Calculations on AlLuIn2Se2S4 (space group P1) with r²SCAN yield a volume of 22.4 Å³/atom.
Calculations on Sn2VTa (space group I4mm) with r²SCAN yield a volume of 20.8 Å³/atom.
Calculations on Pt2ZrSSe5 (space group Cm) with r2SCAN+rVV10 yield a volume of 22.3 Å³/atom.
Calculations on Pd2LaEuSb2 (space group P-3m1) with HSE06 yield a volume of 26.0 Å³/atom.
With r2SCAN+rVV10, we obtain for Co7Ag (space group P4/mmm) a volume of 11.6 Å³/atom.
Calculations on RbPtO6I (space group P312) with LDA yield a volume of 15.9 Å³/atom.
Measurements on unstrained BiFeO3 (R3c) find a volume of 12.46 Å³/atom (298 K, diffraction). Calculations on rhombohedral BiFeO3 (space group R3c) (-2% biaxial strain in the (10-10) plane) with r2SCAN+rVV10 yield a volume of 12.0 Å³/atom.
Calculations on ordered NiZr0.5Ti0.5O3 (space group R3) with r²SCAN yield a volume of 10.6 Å³/atom.